Within r2SCAN+SOC, Ge1 O2 (space group I4_1/amd) is found to have an effective mass of electrons of 0.28 mₑ.

Within LDA, C3H5N3O8 (space group Cmc21) (remark: doubtful) is found to have an effective mass of electrons of 6.55 mₑ.

Within LDA, Al2 Mg1 Te4 (space group Ama2) is found to have an effective mass of electrons of 0.18 mₑ.

Within r2SCAN+rVV10+SOC, H1 I1 Te1 Zr1 (space group R3m) is found to have an effective mass of electrons of 0.66 mₑ.

Within AK13, thortveitite-type In2Si2O7 (-3% biaxial strain in the (010) plane) is found to have an effective mass of electrons of 0.48 mₑ.

Within r²SCAN, Al6 In1 Sb7 (space group R3) (remark: doubtful) is found to have an effective mass of electrons of 0.30 mₑ.

C4H5BrClN3 (space group P-1) (+1.5% biaxial strain in the (001) plane) was studied in HISS, where its effective mass of electrons equals 3.11 mₑ.

Within HSE06, Al3 Ga1 In6 P10 (space group Pm) (-4.5% biaxial strain in the (100) plane, other dimensions held) is found to have an effective mass of electrons of 0.36 mₑ.

Ca2 Cd1 O3 (space group Immm) was studied in TM, where its effective mass of electrons equals 0.32 mₑ.

C10H12N2 (space group P2_1/c) (at 2 GPa) was studied in r2SCAN+rVV10, where its effective mass of electrons equals 1.16 mₑ.

Cd1 Li2 S2 Se2 Si1 (space group Cc) (-0.75% biaxial strain in the (001) plane) was studied in PBEsol, where its effective mass of electrons equals 0.22 mₑ.

CuZnAlSe3 (space group Cm) was studied in PBEsol, where its effective mass of electrons equals 0.09 mₑ.

Ca1 O3 Pd1 (space group P6_3/mmc) was studied in LDA, where its effective mass of electrons equals 0.87 mₑ.

sphalerite-type CdSe (+0.8% biaxial strain in the (110) plane) was studied in HSE12s, where its effective mass of electrons equals 0.12 mₑ. Experiment gives CdSe (F-43m) an electron mass of 0.119 m_e (film, doped, 10.5 nm, 4.2 K, cyclotron resonance).

Within r²SCAN, Zn2LaBiO6 (space group R-3) is found to have an effective mass of electrons of 0.49 mₑ.

Br1 O1 Y1 (space group R-3m) was studied in r2SCAN+rVV10, where its effective mass of electrons equals 1.22 mₑ.